Task: estimate the LDA result for rock-salt TaC (-1% [111] uniaxial strain).
Answer: near-Fermi-level density of states (DOS, window half-width ≈ 0.2 eV) 0.324 states/eV per atom and mean Fermi velocity ⟨vF⟩ 9.299 10⁵ m/s

Q: What does LDA give for cubic YAu3 (Pm-3m)?
A: The near-Fermi-level density of states (DOS, window half-width ≈ 0.2 eV) is 0.533 states/eV per atom and the mean Fermi velocity ⟨vF⟩ is 6.928 10⁵ m/s.

Q: What does r2SCAN+rVV10 give for NbMoPt6 (P-6m2)?
A: The near-Fermi-level density of states (DOS, window half-width ≈ 0.2 eV) is 0.533 states/eV per atom.

Q: What does r²SCAN give for cubic ThSn3 (Pm-3m) (using the ThRh3 cell parameters) (remark: doubtful)?
A: The near-Fermi-level density of states (DOS, window half-width ≈ 0.2 eV) is 0.580 states/eV per atom and the mean Fermi velocity ⟨vF⟩ is 6.526 10⁵ m/s.

Task: estimate the GGA-PBEsol result for rutile VO2 (P42/mnm) (-0.5% [001] uniaxial strain).
Answer: near-Fermi-level density of states (DOS, window half-width ≈ 0.2 eV) 0.507 states/eV per atom, spin polarisation of the electronic states near the Fermi level 79.06 %, maximum atom-resolved spin moment 1.004 Bohr magnetons, elastic strain energy 0.296 meV per atom and uniaxial stress (tension positive) -1.729 GPa

Task: estimate the optB88-vdW result for monoclinic Ti2SiGe (C2/m).
Answer: near-Fermi-level density of states (DOS, window half-width ≈ 0.2 eV) 0.553 states/eV per atom and mean Fermi velocity ⟨vF⟩ 3.329 10⁵ m/s

Q: What does GGA-PBEsol give for tetragonal RuCuAl4 (P4/mmm) (ε_biax = -1.5% in the (110) plane)?
A: The near-Fermi-level density of states (DOS, window half-width ≈ 0.2 eV) is 0.340 states/eV per atom, the elastic strain energy is 4.888 meV per atom and the mean in-plane stress (negative in compression) is -3.237 GPa.

Task: estimate the r²SCAN result for orthorhombic IrPtSi2 (Pmn21) (-2.25% strain along the [010] axis, no transverse cell relaxation).
Answer: near-Fermi-level density of states (DOS, window half-width ≈ 0.2 eV) 0.119 states/eV per atom

Task: estimate the GGA-PBE result for γ′-Co4N ([001], [110] shear strain component = +3.38%).
Answer: near-Fermi-level density of states (DOS, window half-width ≈ 0.2 eV) 1.318 states/eV per atom, spin polarisation of the electronic states near the Fermi level -80.70 %, maximum atom-resolved spin moment 1.947 Bohr magnetons, elastic strain energy 2.838 meV per atom and shear stress τ 2.630 GPa
Experimentally, Co4N (Pm-3m) has an ordered moment of 1.75 μB (film, for Co, 17 K, polarised neutron reflectivity at 0.5 T).

Task: estimate the r²SCAN result for SnPb8Si (Cm).
Answer: near-Fermi-level density of states (DOS, window half-width ≈ 0.2 eV) 0.213 states/eV per atom

Q: What does optB88-vdW give for AgCu2Sn (Amm2) (-1.5% biaxial strain in the (100) plane)?
A: The near-Fermi-level density of states (DOS, window half-width ≈ 0.2 eV) is 0.276 states/eV per atom, the elastic strain energy is 3.470 meV per atom and the mean in-plane stress (negative in compression) is -1.841 GPa.

Q: What does GGA-PBEsol give for cubic AuPdZn2 (Fm-3m)?
A: The near-Fermi-level density of states (DOS, window half-width ≈ 0.2 eV) is 0.309 states/eV per atom and the mean Fermi velocity ⟨vF⟩ is 11.43 10⁵ m/s.